Computed values

MgGa2Te4 (I-4, no. 82); r²SCAN+rVV10; elastic shear modulus: 17 GPa; elastic modulus (E): 44 GPa
CaLa2Te4 (I-42d, no. 122); r²SCAN+rVV10; ρ_calc: 6.13 g/cc; decomposition energy ΔEd (compound minus competing phases): 19 meV per atom; energy of cohesion: 4.83 eV atom⁻¹
MnNi6Zn (P4/mmm); r2SCAN; ρ_calc: 8.87 g/cc; decomposition energy ΔEd (compound minus competing phases): 14 meV per atom; energy of cohesion: 4.23 eV atom⁻¹; density of states at the Fermi level: 0.58 per eV per atom
C18H14O2N4 (C2/c, no. 15); r²SCAN+D4; mean atomic volume: 9.6 A^3/atom
Rh2FeGa (I4/mmm, no. 139); r2SCAN; magnetization M: 1.13 μB per atom
Co2GaGe (Fm-3m, no. 225); r2SCAN; mean atomic volume: 11.8 A^3/atom
Mn3PaO6 (P1); HSE06; calculated Eg^dir: 3.37 eV
Sr2PbO4 (Pbam, no. 55); DD-r²SCANH with spin-orbit coupling; calculated energy band gap: 3.47 eV [measured: band gap 1.75 eV (orthorhombic Pbam, powder, 300 K, UV-Vis diffuse reflectance)]
L21 Cu2MnAl; r2SCAN; bulk modulus: 132 GPa [measured: bulk modulus 109.9 GPa (300 K, from the elastic constants measured by Michelutti et al.)]
LaTi6O12 (C2/m, no. 12); r2SCAN (remark: the magnetic order is undecided); magnetization M: 0.16 μB per atom
ZnIn2SnO6 (R3); r²SCAN+rVV10; mean atomic volume: 11.9 A^3/atom
Bi5Fe2O12 (C2/m, no. 12); r²SCAN+U (remark: the magnetic order is undecided); max. atomic moment: 3.93 Bohr magnetons; saturation magnetization: 0.41 T; magnitude of the spin polarisation P at the Fermi energy: 96 %; energy by which FM order is favored over the best competing order: 0.0 meV per magnetic atom
Cd2Ge2As3N (C2, no. 5); r2SCAN; formation energy from the elements: -0.04 eV atom⁻¹
MnCr2O8 (P-3, no. 147); r²SCAN+rVV10 (remark: the magnetic order is undecided); max. atomic moment: 2.39 Bohr magnetons; saturation magnetization: 0.25 T; energy by which FM order is favored over the best competing order: 0.0 meV per magnetic atom
MgRh2Sn (Fm-3m, no. 225); r2SCAN; calculated energy band gap: 0.00 eV
B20 CoSi (P213, no. 198); the RPA on formation and cohesion (on r²SCAN's orbitals) (remark: from ferromagnetic hcp Co); E_f (RPA): -0.469 eV atom⁻¹ [measured: formation enthalpy -100.4 kJ/mol (298 K)]
Ba2MgB6O12 (R-3, no. 148); r2SCAN; magnetization M: 0.00 μB per atom
BaGdSb (P4/nmm, no. 129); r2SCAN; mean atomic volume: 36.5 A^3/atom
WRu5Si4 (R-3m, no. 166), double counting: fixed, bands: pbesol, kelvin: 600; PBEsol+DMFT at 600 K with a fixed double counting, paramagnetic; paramagnetic DMFT band gap: 0.0 eV; ratio of the DMFT effective mass to the band mass: 1.07; electronic specific heat coefficient γ per formula unit from dynamical mean-field theory: 19.7 mJ/(mol K²); long-time local moment from DMFT: 0.11 Bohr magnetons; instantaneous local moment (DFT+DMFT): 1.452 Bohr magnetons
MgMn2O4 (I41/amd, no. 141); r2SCAN; elastic shear modulus: 59 GPa; elastic modulus (E): 156 GPa
CdIn2SiAs4 (I-42m, no. 121); r²SCAN, harmonic; softest optical mode frequency at the Γ point (r2SCAN, negative for an unstable mode): 52 cm⁻¹; ω_max(Γ) (r2SCAN, no LO-TO splitting): 372 cm⁻¹; minimum r2SCAN phonon frequency at cell-doubling zone-boundary points (negative if imaginary): 44 cm⁻¹; largest-magnitude imaginary frequency in the r2SCAN phonon spectrum (shown as negative, 0 if none): 0 cm⁻¹; highest lattice vibrational frequency from the r2SCAN meta-GGA: 389 cm⁻¹; average phonon frequency (r2SCAN): 170 cm⁻¹
YInS3 (P21/m, no. 11); r²SCANh; calculated Eg^dir: 3.07 eV; calculated Eg (with SOC): 3.04 eV; ρ_calc: 3.59 g/cc; decomposition energy ΔEd (compound minus competing phases): 50 meV per atom
Nb3Co3C (Fd-3m, no. 227); PBEsol+DMFT at 600 K with a fixed double counting, paramagnetic; paramagnetic DMFT band gap: 0.0 eV; ratio of the DMFT effective mass to the band mass: 1.50; electronic specific heat coefficient γ per formula unit from dynamical mean-field theory: 24.0 mJ/(mol K²); largest instantaneous local magnetic moment along one axis from DMFT: 1.71 Bohr magnetons; largest long-lived local moment of the paramagnet along a single axis from dynamical mean-field theory: 0.39 Bohr magnetons
MnCo3Ga2 (Cmmm, no. 65); r2SCAN; mean atomic volume: 11.8 A^3/atom
dolomite-type BaTi(BO3)2 (R-3, no. 148); derived from the RPA on formation and cohesion (on r²SCAN's orbitals); ΔEf per O atom (RPA): -5.03 eV
InGaAlSb3 (Imm2), (010) surface; r²SCAN+rVV10; specific surface energy: 0.65 J m⁻²
Cu2ZnSe2S (Cmc21, no. 36); r2SCAN; calculated energy band gap: 0.00 eV
ScMn2B2 (I4/mmm, no. 139); r2SCAN; elastic shear modulus: 121 GPa; elastic modulus (E): 283 GPa
Cs2LiTlF6 (Fm-3m), (331) surface; r2SCAN; specific surface energy: 0.35 J m⁻²
CrB-type TaB, (001) face; PBEsol; vacuum work function: 3.71 eV [measured: TaB (Cmcm): work function 2.9 eV]
HoCrO3 (Pnma, no. 62); r2SCAN; bulk modulus: 214 GPa
ordered CdTe0.75Se0.25 (Pmn21, no. 31); r²SCAN+rVV10; bulk modulus: 45 GPa